With r2SCAN, we obtain for Nb<sub>3</sub>Rh (space group Pm-3n) a polycrystalline Poisson's ratio ν (Hill average) of 0.309, an isotropic aggregate V<sub>P</sub> of 6.040 km/s, a polycrystalline transverse sound velocity of 3.173 km/s and a Debye temperature from elastic constants of 410.6 K.
Calculations on PbNiO<sub>3</sub> (space group Pm-3m) with PBEsol yield a polycrystalline Poisson's ratio ν (Hill average) of 0.304, an isotropic aggregate V<sub>P</sub> of 5.490 km/s, a polycrystalline transverse sound velocity of 2.911 km/s and a Debye temperature from elastic constants of 438.9 K.
With PBEsol, we obtain for Zr4B3C (space group Pm-3m) a polycrystalline Poisson's ratio ν (Hill average) of 0.255, an isotropic aggregate V<sub>P</sub> of 7.324 km/s, a polycrystalline transverse sound velocity of 4.201 km/s and a Debye temperature from elastic constants of 577.7 K.
With PBEsol, we obtain for Sr<sub>2</sub>ZrPdO<sub>6</sub> (space group Fm-3m) a polycrystalline Poisson's ratio ν (Hill average) of 0.272, an isotropic aggregate V<sub>P</sub> of 6.948 km/s, a polycrystalline transverse sound velocity of 3.890 km/s and a Debye temperature from elastic constants of 550.7 K.
With PBEsol, we obtain for MgCr<sub>2</sub>O<sub>4</sub> (space group Fd-3m) (remark: not the ground state) a polycrystalline Poisson's ratio ν (Hill average) of 0.329, an isotropic aggregate V<sub>P</sub> of 8.014 km/s, a polycrystalline transverse sound velocity of 4.045 km/s and a Debye temperature from elastic constants of 620.2 K.
With vdW-DF3-opt1, we obtain for Hf<sub>4</sub>BP<sub>3</sub> (space group Pm-3m) a polycrystalline Poisson's ratio ν (Hill average) of 0.253, an isotropic aggregate V<sub>P</sub> of 5.328 km/s, a polycrystalline transverse sound velocity of 3.062 km/s and a Debye temperature from elastic constants of 396.4 K.
With r2SCAN, we obtain for RbKZnSe (space group F-43m) (lattice fixed to that of RbKZnTe) a polycrystalline Poisson's ratio ν (Hill average) of 0.263, an isotropic aggregate V<sub>P</sub> of 2.315 km/s, a polycrystalline transverse sound velocity of 1.314 km/s and a Debye temperature from elastic constants of 130.2 K.
Calculations on Be<sub>4</sub>FePb (space group F-43m) with AM05 yield a polycrystalline Poisson's ratio ν (Hill average) of 0.366, an isotropic aggregate V<sub>P</sub> of 4.821 km/s, a polycrystalline transverse sound velocity of 2.217 km/s and a Debye temperature from elastic constants of 338.8 K.
With SOGGA11, we obtain for Ag<sub>2</sub>Se (space group Pn-3m) a polycrystalline Poisson's ratio ν (Hill average) of 0.357, an isotropic aggregate V<sub>P</sub> of 2.685 km/s, a polycrystalline transverse sound velocity of 1.266 km/s and a Debye temperature from elastic constants of 127.4 K. In the lab, Ag2Se (P212121) shows a Debye temperature of 141 K (298 K).
Calculations on Nb<sub>6</sub>NiPt (space group Pm-3) with r2SCAN yield a polycrystalline Poisson's ratio ν (Hill average) of 0.312, an isotropic aggregate V<sub>P</sub> of 5.665 km/s, a polycrystalline transverse sound velocity of 2.963 km/s and a Debye temperature from elastic constants of 385.2 K.
With r2SCAN, we obtain for Sc<sub>2</sub>Co<sub>3</sub>Al (space group P6<sub>3</sub>/mmc) a polycrystalline Poisson's ratio ν (Hill average) of 0.326, an isotropic aggregate V<sub>P</sub> of 6.211 km/s, a polycrystalline transverse sound velocity of 3.156 km/s and a Debye temperature from elastic constants of 438.1 K.
With r2SCAN, we obtain for Mg<sub>3</sub>CuN (space group Pm-3m) a polycrystalline Poisson's ratio ν (Hill average) of 0.235, an isotropic aggregate V<sub>P</sub> of 6.784 km/s, a polycrystalline transverse sound velocity of 3.993 km/s and a Debye temperature from elastic constants of 536.1 K.
Calculations on ZrPd<sub>7</sub> (space group Fm-3m) (at 3 gigapascals) with r2SCAN yield a polycrystalline Poisson's ratio ν (Hill average) of 0.350, an isotropic aggregate V<sub>P</sub> of 5.043 km/s, a polycrystalline transverse sound velocity of 2.422 km/s and a Debye temperature from elastic constants of 326.6 K.
With HSE06, we obtain for SrAg<sub>5</sub> (space group F-43m) a polycrystalline Poisson's ratio ν (Hill average) of 0.396, an isotropic aggregate V<sub>P</sub> of 3.085 km/s, a polycrystalline transverse sound velocity of 1.280 km/s and a Debye temperature from elastic constants of 154.9 K.
Calculations on SrNiBr<sub>6</sub> (space group R-3) with HSE06 (remark: doubtful: two programs disagree under PBEsol) yield a polycrystalline Poisson's ratio ν (Hill average) of 0.337, an isotropic aggregate V<sub>P</sub> of 2.663 km/s, a polycrystalline transverse sound velocity of 1.321 km/s and a Debye temperature from elastic constants of 142.2 K.
With PBEsol, we obtain for KB<sub>6</sub> (space group Pm-3m) a polycrystalline Poisson's ratio ν (Hill average) of 0.202, an isotropic aggregate V<sub>P</sub> of 10.85 km/s, a polycrystalline transverse sound velocity of 6.627 km/s and a Debye temperature from elastic constants of 991.6 K.
Calculations on Hf<sub>3</sub>NbN (space group Pm-3m) with r2SCAN yield a polycrystalline Poisson's ratio ν (Hill average) of 0.264, an isotropic aggregate V<sub>P</sub> of 4.996 km/s, a polycrystalline transverse sound velocity of 2.830 km/s and a Debye temperature from elastic constants of 361.1 K.
With r2SCAN+D3(BJ), we obtain for 1T-TiSe<sub>2</sub> (at 0.5 gigapascals) (remark: doubtful) a polycrystalline Poisson's ratio ν (Hill average) of 0.223.
With PBEsol, we obtain for BaSiH<sub>6</sub> (space group Fm-3m) a polycrystalline Poisson's ratio ν (Hill average) of 0.327.
With GFN1-xTB (tight binding), we obtain for NbS<sub>2</sub> (space group Pa-3) a polycrystalline Poisson's ratio ν (Hill average) of 0.387, an isotropic aggregate V<sub>P</sub> of 4.463 km/s, a polycrystalline transverse sound velocity of 1.916 km/s and a Debye temperature from elastic constants of 250.3 K. In experiments on NbS2 (P63/mmc), the Debye temperature is 304 K (powder, calorimetric, relaxation calorimetry).
With PBEsol, we obtain for Li<sub>3</sub>AsSe<sub>4</sub> (space group P-43m) a polycrystalline Poisson's ratio ν (Hill average) of 0.353, an isotropic aggregate V<sub>P</sub> of 3.273 km/s, a polycrystalline transverse sound velocity of 1.562 km/s and a Debye temperature from elastic constants of 181.9 K.
With r2SCAN+D3(BJ), we obtain for SrIn2O4 (space group R-3m) (on the lattice of SrBi2O4) a polycrystalline Poisson's ratio ν (Hill average) of 0.171.
With r2SCAN, we obtain for Nb<sub>6</sub>NiAg (space group Pm-3) a polycrystalline Poisson's ratio ν (Hill average) of 0.320, an isotropic aggregate V<sub>P</sub> of 5.635 km/s, a polycrystalline transverse sound velocity of 2.898 km/s and a Debye temperature from elastic constants of 375.4 K.
Calculations on ordered Sr<sub>0.25</sub>Ca<sub>0.75</sub>O (space group Pm-3m) with HSE06 yield a polycrystalline Poisson's ratio ν (Hill average) of 0.236, an isotropic aggregate V<sub>P</sub> of 7.467 km/s, a polycrystalline transverse sound velocity of 4.391 km/s and a Debye temperature from elastic constants of 590.0 K.
Calculations on vacancy-ordered double perovskite Cs<sub>2</sub>SnCl<sub>6</sub> with BLYP yield a polycrystalline Poisson's ratio ν (Hill average) of 0.292, an isotropic aggregate V<sub>P</sub> of 1.999 km/s, a polycrystalline transverse sound velocity of 1.083 km/s and a Debye temperature from elastic constants of 107.8 K.
Calculations on NaRa2ReO6 (space group Fm-3m) with PBEsol yield a polycrystalline Poisson's ratio ν (Hill average) of 0.270, an isotropic aggregate V<sub>P</sub> of 4.247 km/s, a polycrystalline transverse sound velocity of 2.385 km/s and a Debye temperature from elastic constants of 322.2 K.
With PBEsol, we obtain for ScIn3N4 (space group Pm-3m) a polycrystalline Poisson's ratio ν (Hill average) of 0.255, an isotropic aggregate V<sub>P</sub> of 6.610 km/s, a polycrystalline transverse sound velocity of 3.788 km/s and a Debye temperature from elastic constants of 544.2 K.
With PBEsol, we obtain for vacancy-ordered double perovskite Cs2TeCl6 (space group Fm-3m) a polycrystalline Poisson's ratio ν (Hill average) of 0.264, a polycrystalline transverse sound velocity of 1.319 km/s and a Debye temperature from elastic constants of 138.3 K.
Calculations on Li<sub>2</sub>BeSn (space group F-43m) with r2SCAN yield a polycrystalline Poisson's ratio ν (Hill average) of 0.148, an isotropic aggregate V<sub>P</sub> of 5.402 km/s, a polycrystalline transverse sound velocity of 3.471 km/s and a Debye temperature from elastic constants of 461.0 K.
With PBEsol, we obtain for ZrRhPdCo (space group Pmmm) a polycrystalline Poisson's ratio ν (Hill average) of 0.289, an isotropic aggregate V<sub>P</sub> of 5.673 km/s, a polycrystalline transverse sound velocity of 3.088 km/s and a Debye temperature from elastic constants of 420.8 K.
Calculations on NaBaZnSb (space group F-43m) (lattice fixed to that of NaBaHgSb) with PBEsol yield a polycrystalline Poisson's ratio ν (Hill average) of 0.286, an isotropic aggregate V<sub>P</sub> of 2.933 km/s, a polycrystalline transverse sound velocity of 1.605 km/s and a Debye temperature from elastic constants of 169.7 K.
Calculations on NbPt<sub>2</sub> (space group Fd-3m) with vdW-DF yield a polycrystalline Poisson's ratio ν (Hill average) of 0.304, an isotropic aggregate V<sub>P</sub> of 4.742 km/s, a polycrystalline transverse sound velocity of 2.515 km/s and a Debye temperature from elastic constants of 322.8 K.